crystal, space group, case, theory, remark, highest zone-center phonon frequency [cm-1], expt.
Ag3CuCl4, I-42m, "+3.6% biaxial strain in the (100) plane, other dimensions held", MACE-MPA-0 (machine-learned potential), without LO-TO splitting, 191, -
BaZnF5, "C2/c, No. 15", -, r2SCAN, without LO-TO splitting, 560, -
Na3TeF, Pm-3m, "-2.4% biaxial strain in the (001) plane, other dimensions held", HSE06, without LO-TO splitting, 279, -
Hf3PtCu2, "P4/mmm, No. 123", -, PBEsol, without LO-TO splitting, 146, -
BaHgIn3, I-4m2, -, PBEsol, without LO-TO splitting, 160, -
Sc2Ru2Al, "Immm, No. 71", lattice parameters set to Sc2Co2Al values, r2SCAN, without LO-TO splitting, 458, -
K2ScInI4Br2, "P-1, No. 2", -, r2SCAN, without LO-TO splitting, 242, -
Tl2Au4SbBi, "Fmmm, No. 69", -, PBEsol, without LO-TO splitting, 121, -
ScIn2N3, "P-3m1, No. 164", "(0001) biaxial strain, ε = -2.25%", PBEsol, without LO-TO splitting, 614, -
CoFeO3, R3c, on the lattice of TiFeO3, PBEsol, without LO-TO splitting, 505, -
Sc4Se3STe2, "C2, No. 5", "(010) biaxial strain, ε = +2%", PBEsol, without LO-TO splitting, 286, -
CaCd2ZnTe4, I-4, -, PET-MAD-S 1.6 (machine-learned potential), without LO-TO splitting, 215, -
Ti6PdPt, "Pm-3, No. 200", "ε_biax = +2.25% in the (110) plane, all other strains zero", PBEsol, without LO-TO splitting, 285, -
AuCu4, "I4/mmm, No. 139", -, PBEsol, without LO-TO splitting, 235, -
MgTe, "P-3m1, No. 164", -, rev-vdW-DF2, without LO-TO splitting, 250, -
Ag2CdZrS4, "I-42m, No. 121", -, PET-MAD-S 1.6+D3(BJ) (machine-learned potential), without LO-TO splitting, 369, -
ZrTiAg, I4mm, +2% uniaxial strain along [100], PBEsol, without LO-TO splitting, 249, -
AlSb, -, "(110) biaxial strain, ε = +2.4%", PBEsol, without LO-TO splitting, 304, unstrained AlSb (F-43m): highest zone-centre phonon = 319 cm⁻¹ (infrared reststrahlen reflectivity)
LuScTe, "P4/nmm, No. 129", -, PBEsol, without LO-TO splitting, 284, -
Na2CdSiSe4, "I-42m, No. 121", -, r2SCAN, without LO-TO splitting, 406, -
Sb3Te2, "R-3m, No. 166", -, r2SCAN, without LO-TO splitting, 174, -
Sc2ZnGeN4, "I-4, No. 82", "(110) biaxial strain, ε = +2.4%", r2SCAN, without LO-TO splitting, 678, -
ScInN2, "Pmmn, No. 59", -1% [001] uniaxial strain, PBEsol, without LO-TO splitting, 576, -
Ga5PAs3Sb, "R3m, No. 160", "uniaxial strain ∥ [11-20]: +2.25%, transverse dimensions constant", PBEsol, without LO-TO splitting, 342, -
CdSnO3, P21/m, "-2.25% uniaxial strain along [010], other dimensions held", r²SCAN+D3(BJ), without LO-TO splitting, 704, -
RaPdCl6, "R-3m, No. 166", -, PET-MAD-S 1.6 (machine-learned potential), without LO-TO splitting, 302, -
Sc3VRu4, "P4/mmm, No. 123", -, PBEsol, without LO-TO splitting, 338, -
Cu3TaS2Te2, Cmm2, at 4 GPa, PBEsol, without LO-TO splitting, 400, -
δ-Pd2Al3, -, "(11-20) biaxial strain, ε = +2%", EAM (force field), without LO-TO splitting, 314, -
SrSnN2, I-42d, -, PET-OMat-S+D3(BJ) (machine-learned potential), without LO-TO splitting, 644, -
Sc3VO4Br4, Fmm2, at 1.5 GPa, rVV10, without LO-TO splitting, 643, -
MnZn2CoSe4, "P-42m, No. 111", -0.75% [001] uniaxial strain, MACE-MPA-0 (machine-learned potential), doubtful: it relaxed to a cell whose proportions differ from the given one's by over 8%; without LO-TO splitting, 200, -